Simulation summary

Compound  Space group  System  experimental value  Theory  Remark  Result
SrAl<sub>2</sub>Se<sub>4</sub>  I422, no. 97  using the CaAl<sub>2</sub>Se<sub>4</sub> cell parameters  -  PBE0  -  calculated min. direct gap 4.896 eV
MgSc<sub>2</sub>In  Pmmm, no. 47  -  -  HSE12s  -  lowest Γ-point phonon frequency excluding acoustic modes (imaginary reported as negative) 119.7 cm⁻¹
LaZn2P2  I4/mmm  on the lattice of LaCu2P2  -  HSE06  without LO-TO splitting  highest optical phonon frequency at Γ 315 cm⁻¹
ordered Si<sub>0.5</sub>Ge<sub>0.5</sub>  P-6m2, no. 187  -  -  PBEsol on HSE06 bands + SOC  doubtful  μ<sub>n</sub> (directional avg., T = 300 K) 252.8 cm2/V·s; basal-plane component of the electron mobility tensor at 300 K 273.6 cm2/V·s; μ<sub>e</sub> along c at 300 K 211.3 cm2/V·s; mean electron mobility in the plane of strain at 300 K 273.6 cm2/V·s; μ<sub>e</sub> at 300 K (⊥ strained plane) 211.3 cm2/V·s; hole mobility at 300 K averaged over x, y and z 4565 cm2/V·s
ordered AlAs<sub>0.2</sub>Sb<sub>0.8</sub>  R3m, no. 160  +2% [1-100] uniaxial strain  -  HSE06  -  mean atomic volume 28.3 Å³/atom
ZnIn<sub>2</sub>GeN<sub>4</sub>  I-42m, no. 121  -  -  PBEsol  -  mean atomic volume 13.3 Å³/atom
BaSiN2  I-42d  -  BaSiN2 (Cmce): band gap = 4.1 eV (powder, diffuse reflectance)  HSE06  -  calculated band-gap energy 3.30 eV
PtAg<sub>2</sub>Au  P4/mmm, no. 123  -  -  RPA@r2SCAN  doubtful: the cell and its end members may not have kept one structure  energy relative to the composition-weighted average of PtAg<sub>3</sub> and PtAu<sub>3</sub> in their Pm-3m forms -32.62 meV per atom
SrPtH<sub>2</sub>  R-3m, no. 166  -  -  PBEsol  -  harmonic average of the effective mass of holes over crystal directions 0.459 m₀; modulus of rigidity (Hill average) 15.13 GPa; modulus of elasticity (Hill average) 40.78 GPa; second-order elastic constant C<sub>11</sub> 74.54 GPa; second-order elastic constant C<sub>12</sub> 34.36 GPa
Ti<sub>6</sub>PdSn  Pm-3, no. 200  -  -  r2SCAN  -  electron-phonon coupling constant λ 0.660; average distance an electron travels between collisions at 300 K 1.603 nm
Heusler ScPd<sub>2</sub>In  -  using the TiPd<sub>2</sub>In cell parameters  -  PBEsol+SOC  -  near-Fermi-level density of states (DOS, window half-width ≈ 0.2 eV) 0.483 states/eV per atom; mean Fermi velocity ⟨v<sub>F</sub>⟩ 6.389 10⁵ m/s
Sc<sub>2</sub>RuPt  P4/mmm, no. 123  -  -  r2SCAN  -  lowest Γ-point phonon frequency excluding acoustic modes (imaginary reported as negative) 126.4 cm⁻¹